HSE06 predicts that Fe<sub>2</sub>Pt<sub>2</sub>PdNi<sub>3</sub> (C2/m, No. 12) has a theoretical band gap of 0.00 eV. HISS+SOC predicts that ordered Cs<sub>0.5</sub>Rb<sub>0.5</sub>Ag<sub>3</sub>Te<sub>2</sub> (C2/m, No. 12) has a theoretical band gap of 2.63 eV. HSE06 predicts that LaLuAl2O6 (P4/mmm) has a theoretical band gap of 4.73 eV. TM gives the (010) surface of SrLaAuSTe2 (Cmcm) (21.6 Å film) a theoretical band gap of 0.84 eV. HSE06 predicts that SrCa<sub>2</sub>O<sub>3</sub> (P-3m1, No. 164) has a theoretical band gap of 5.00 eV. HSE06 predicts that the (110) surface of PdAsO4 (I41md) (6.9 Å film) has a theoretical band gap of 0.00 eV. HSE06 gives the (001) surface plane of K<sub>2</sub>TeBr<sub>4</sub>I<sub>2</sub> (C2/m, No. 12) (19.3 Å film) a theoretical band gap of 2.67 eV. HSE12s gives a sheet of In4Se3S (P2/m) (2 layers) a theoretical band gap of 1.99 eV. AM05 predicts that Sc<sub>3</sub>AuAl<sub>2</sub> (P4/mmm, No. 123) has a theoretical band gap of 0.00 eV. HSE06 predicts that a (010) surface slab of Sc<sub>3</sub>Sb<sub>2</sub>Te (about 12 Å thick ({110} on the underlying cubic axes)) has a theoretical band gap of 0.00 eV. LDA gives SrIrSiGe2 (Fmm2) a theoretical band gap of 0.00 eV. PBEsol gives Ni<sub>5</sub>Pt<sub>3</sub>Si<sub>4</sub> (I-42m, No. 121) a theoretical band gap of 0.00 eV. HSEsol gives Ca<sub>6</sub>IrAg<sub>5</sub> (Cmmm, No. 65) a theoretical band gap of 0.00 eV. HSE03+SOC gives AgPdAl<sub>3</sub> (P3m1, No. 156) a theoretical band gap of 0.00 eV. MS1 gives the (100) surface plane of Ta<sub>2</sub>Pd (P4/nmm, No. 129) (8.2 Å film) a theoretical band gap of 0.00 eV. PBEsol gives Nb2TaMo2W4 (C2/m) a theoretical band gap of 0.00 eV. r²SCAN+D3(BJ) predicts that ordered HgSe<sub>0.2</sub>Te<sub>0.8</sub> (I-4, No. 82) has a theoretical band gap of 0.00 eV. PBEsol gives ordered HgS<sub>0.5</sub>Se<sub>0.5</sub> (I-42d, No. 122) a theoretical band gap of 0.00 eV. LDA gives a sheet of InGaS2 (Cm) (3 layers) a theoretical band gap of 1.58 eV. r²SCAN gives YMnFeGe2 (F222) a theoretical band gap of 0.00 eV. HSE06 predicts that B<sub>3</sub>AlSb<sub>3</sub>As (Pmm2, No. 25) has a theoretical band gap of 0.50 eV. HSE06 predicts that Au5AgZn4 (P4/mmm) has a theoretical band gap of 0.00 eV. PBEsol+DMFT gives Y<sub>2</sub>Rh<sub>2</sub>In (Immm, No. 71) a theoretical band gap of 0.00 eV. GW (G0W0@r²SCAN) gives InPbClI<sub>2</sub> (Cmcm, No. 63) a theoretical band gap of 3.05 eV. HSE06+D3 predicts that a 2D sheet of TiSn<sub>3</sub>S<sub>7</sub>Se (Pm, No. 6) (1 layer) has a theoretical band gap of 1.02 eV. HSE06 predicts that the (001) surface plane of Sr<sub>4</sub>Ag (I4/m, No. 87) (8.1 Å film) has a theoretical band gap of 0.00 eV. MGGAC predicts that the (100) surface plane of CsNaHgTe<sub>2</sub> (I-4m2, No. 119) (7.1 Å film) has a theoretical band gap of 0.99 eV. HSE06 predicts that the (10-11) surface plane of YAlSi<sub>2</sub> (P-3m1, No. 164) (6.7 Å film) has a theoretical band gap of 0.00 eV. vdW-DF2 gives a 2D sheet of SnPtSSe<sub>3</sub> (Cm, No. 8) (2 layers) a theoretical band gap of 0.59 eV. HSE06 gives the (11-20) surface plane of TaFeGe (P6<sub>3</sub>mc, No. 186) (8.1 Å film) a theoretical band gap of 0.00 eV. HSE12s predicts that Ba<sub>2</sub>Sr<sub>4</sub>Te<sub>5</sub>S (P-1, No. 2) has a theoretical band gap of 2.39 eV. In experiments on bulk YFe2Ge2 (I4/mmm), the band gap is 0 eV (a metal, no gap). PBEsol+DMFT gives the (100) surface plane of YFe<sub>2</sub>Ge<sub>2</sub> (I4/mmm, No. 139) (3.9 Å film) a theoretical band gap of 0.00 eV.